Simulation summary

We ran HISS on intermetallic Ti2Co (I4/mmm) and found that its V/N is 14.8 Å³ per atom. Experimentally, Ti2Co (Fd-3m) has a volume of 12.70 Å³/atom (diffraction).
When intermetallic Mg4ZnSn (P4/mmm) is calculated with PBEsol, the V/N is 23.7 Å³ per atom.
When Ca4MgZnP2As2 (Cm) is calculated with r2SCAN+D3(BJ), the average electron effective mass is 0.36 m_e.
We ran PET-OMat-S+D3(BJ) (machine-learned potential) on ScIn2N3 (P-3m1) (-1.5% biaxial strain in the (0001) plane) and found that its V/N is 12.0 Å³ per atom.
We ran r2SCAN on Ti2W3C2N3 (P3m1) and found that its formation energy per atom is -0.72 eV/atom.
We ran r2SCAN on CsYSnCl6 (P312) (-2.25% biaxial strain in the (0001) plane, other dimensions held) and found that its strain energy E_s is 5.294 meV per atom and its average of the two in-plane principal stresses (tension taken as positive) is -1.041 GPa.
When Cu3AsS4 (Pmn21) is calculated with HSE12s, the computed energy band gap is 1.68 eV. As measured, it has a band gap of 1.24 eV.
We ran PBEsol on intermetallic TiV5 (C2/m) and found that its V/N is 13.5 Å³ per atom.
We ran WC on intermetallic MgZnGa (I4mm) and found that its mean density of states in a window of roughly ±0.2 eV centred on E_F is 0.333 states/eV per atom and its ⟨v_F⟩ is 12.36 10⁵ m/s.
We ran PBEsol on Tl2ZrCl4IBr (Cm) and found that its Hill-averaged shear modulus G_H is 3.69 GPa, its Hill Young's modulus E_H is 10.00 GPa, its highest zone-center phonon frequency of the computed cell is 306.4 cm^-1, its mixing energy relative to Tl2ZrCl4Br2 and Tl2ZrCl4I2 in the C2/m structure is 1.687 meV per atom, its Poisson's ratio (Hill) is 0.356 and its longitudinal acoustic velocity (polycrystalline average) is 1.794 km s⁻¹.
We ran optB86b-vdW on Cu2PbGe3As6 (P1) (remark: doubtful: it includes the strain energy of another functional's geometry) and found that its mixing energy relative to CuGe2As3 and CuPb2As3 in the Cc structure is 9.843 meV per atom.
We ran PET-OMAD-S (machine-learned potential) on intermetallic Pt2CuAl3 (P4/mmm) and found that its highest zone-center phonon frequency of the computed cell is 348.8 cm^-1.